First-principles data

When substitutional N on the O site (NO) (next to 2 Ta) in TaNbO5 (space group Pm) (1 out of 20) is calculated with r²SCAN (remark: doubtful: it includes the strain energy of another functional's geometry), the substitutional energy is 5.3 eV.

We ran MACE-MPA-0 (machine-learned potential) on InGaAlSb3(11-20) (space group P3m1) (4.4 Å slab) and found that its surface energy is 0.4 J/m2.

When ZrSnGeSi3N8 (space group Pm) is calculated with PBE, the density is 4.448 g/cm³, the mean NN distance is 1.823 Å, the a is 7.971 Å, the b is 3.116 Å, the c is 8.000 Å and the cell angle beta (conventional cell) is 115.9 degrees.

When K4HfCS6(010) (space group Imm2) (11.3 Å slab) is calculated with HSE06@PBE, the ionization energy is 5.5 eV.

When a two-dimensional crystal of rhombohedral tungsten disulfide (N = 3 layers) is calculated with vdW-DF-cx (remark: doubtful), the ionization energy is 5.2 eV. As measured, WS2 (R3m) has an ionisation energy of 5.74 eV (film, 1 layer).

When PtNiGeSi(010) (space group Pmc21) (17.7 Å slab) is calculated with PBE (remark: doubtful: it includes the strain energy of another functional's geometry), the surface energy is 1.6 J/m2.

We ran PBEsol on tungsten(VI) oxide (space group Cmcm) and found that its a is 5.453 Å, its b is 5.476 Å, its c is 7.460 Å, its density is 6.914 g/cm³ and its average distance between W and its 6 nearest neighbours is 1.922 Å. As measured, WO3 (P21/c) has a density of 7.16 g/cm³.

We ran PBEsol on the (001) surface of Ru2GaBi (space group P21) (15.2 Å film) and found that its E_vac − EF is 4.3 eV.

We ran PBE on Ga2GeTe(11-20) (space group R3m) (8.3 Å slab) and found that its ionization energy is 4.6 eV.

We ran SevenNet-0 (machine-learned potential) on In2BiGaO6 (space group R3) and found that its GH is 48.84 GPa, its Young's modulus (Voigt–Reuss–Hill average) is 130.2 GPa, its elastic constant C11 is 230.8 GPa, its elastic constant C12 is 128.4 GPa, its elastic constant C13 is 81.79 GPa and its elastic constant C33 is 159.5 GPa.

We ran r2SCAN+D3(BJ) on substitutional I on the Te site (ITe) (site 1 of 2) in Al2TeSe (space group P3m1) (1 out of 8) and found that its a is 3.904 Å, its c is 16.90 Å, its ⟨dNN⟩ (dopant site, 3-fold coordination) is 2.881 Å and its change in average atomic volume is -0.193 %.

When TiTaO4 (space group P21/c) is calculated with SevenNet-l3i5 (machine-learned potential), the volume per atom is 12 Å³/atom.